Calculated properties

Experiment gives undoped MgGeP2 (sphalerite, F-43m) a band gap of 2.0 eV. Within r2SCAN, substitutional beryllium on the germanium site in chalcopyrite magnesium germanium phosphide (site fraction 1/8) is found to have a calculated largest energy gap near the Fermi level of 1.694 eV and a calculated ε(lowest unoccupied) − ε(highest occupied) of 0.000 eV.

Bi2Ge3O9 [No. 176] was studied in r2SCANh, where its calculated largest energy gap near the Fermi level equals 4.420 eV and its calculated ε(lowest unoccupied) − ε(highest occupied) equals 4.420 eV.

K2MgSnTe4 [No. 121] was studied in mBJ, where its calculated largest energy gap near the Fermi level equals 1.463 eV and its calculated ε(lowest unoccupied) − ε(highest occupied) equals 1.463 eV.

A neutral vacant arsenic site (site 7 of 7) in AlAs7Ga5In [No. 160] (42 atoms per supercell) was studied in HSE06, where its calculated largest energy gap near the Fermi level equals 0.239 eV and its calculated ε(lowest unoccupied) − ε(highest occupied) equals 0.000 eV.

A neutral vacant sulfur site (3-fold site) in CdHg2S3 [No. 5] (24 atoms per supercell) was studied in DD-RSH-CAM, where its calculated largest energy gap near the Fermi level equals 2.596 eV and its calculated ε(lowest unoccupied) − ε(highest occupied) equals 2.596 eV.

Substitutional phosphorus on the silicon site in SiCl2 (silicon dichloride) [No. 62] (site fraction 1/8) was studied in HSE06+D3(BJ) (remark: doubtful), where its calculated largest energy gap near the Fermi level equals 1.747 eV, its total magnetic moment per cell equals 0.000 μ_B and its largest local magnetic moment (spin contribution) equals 0.000 μ_B.

MgCd3Hg2Te6 [P3m1] was studied in DSH, where its calculated largest energy gap near the Fermi level equals 1.124 eV and its calculated ε(lowest unoccupied) − ε(highest occupied) equals 1.124 eV.

Experiment gives undoped GaTaO4 (P2/c) a band gap of 4.61 eV (powder, diffuse reflectance). Within HSE06, substitutional rhodium on the gallium site in wolframite-type gallium tantalate [No. 13] (site fraction 1/4) is found to have a calculated largest energy gap near the Fermi level of 3.461 eV and a calculated ε(lowest unoccupied) − ε(highest occupied) of 3.461 eV.